Simulation summary

| compound | space group | system | method | result | observed |
|---|---|---|---|---|---|
| LaBiF8 | Cccm | - | DFT-r2SCAN | enthalpy of formation -2.94 eV atom⁻¹ | - |
| Na2CrReO6 | Fm-3m | - | r²SCAN+U | volumetric mass density 5.76 g/cc; energy above the convex hull of competing phases 72 meV per atom | - |
| Pd(CN)2 | Fdd2 | - | r²SCAN+rVV10 | volumetric mass density 3.09 g/cc; energy above the convex hull of competing phases 394 meV per atom; cohesive energy 5.52 eV atom⁻¹ | - |
| AgAu3Sn | P21/m | no spin | DFT-r2SCAN | modulus of rigidity 16 GPa; Young's modulus of elasticity 44 GPa | - |
| Hf2CrFeGe2 | P21/m | - | DFT-r2SCAN | max. atomic moment 2.75 Bohr magnetons; saturation magnetization 0.00 T; magnitude of the spin polarisation of the Fermi-level density of states 0.0 %; FM stabilisation energy against the most favourable competing order -118 meV per magnetic atom | - |
| MnBe2 | Fd-3m | spin-restricted | DFT-r2SCAN | K_0 200 GPa | - |
| TaI3Br | Cm | - | r²SCAN+rVV10 | enthalpy of formation -0.66 eV atom⁻¹ | - |
| FeO(OH) | P213 | - | DFT-r2SCAN | mean atomic volume 7.8 Å³/atom | FeO(OH) (Cmc21): volume = 9.31 Å³/atom (diffraction) |
| KCr2F6 | Cm | - | r²SCAN+U | max. atomic moment 3.05 Bohr magnetons; saturation magnetization 0.64 T; FM stabilisation energy against the most favourable competing order 18 meV per magnetic atom | - |
| Ca2ReAlP2 | Ibam | - | vdW-DF3-opt2 | mean atomic volume 18.2 Å³/atom | - |
| Sc4BeSi5 | P4/m | - | DFT-r2SCAN | modulus of rigidity 61 GPa; Young's modulus of elasticity 153 GPa | - |
| Ba2ZnMoO6 | Fm-3m | - | DFT-r2SCAN | volumetric mass density 6.62 g/cc; energy above the convex hull of competing phases -6 meV per atom; cohesive energy 5.41 eV atom⁻¹ | - |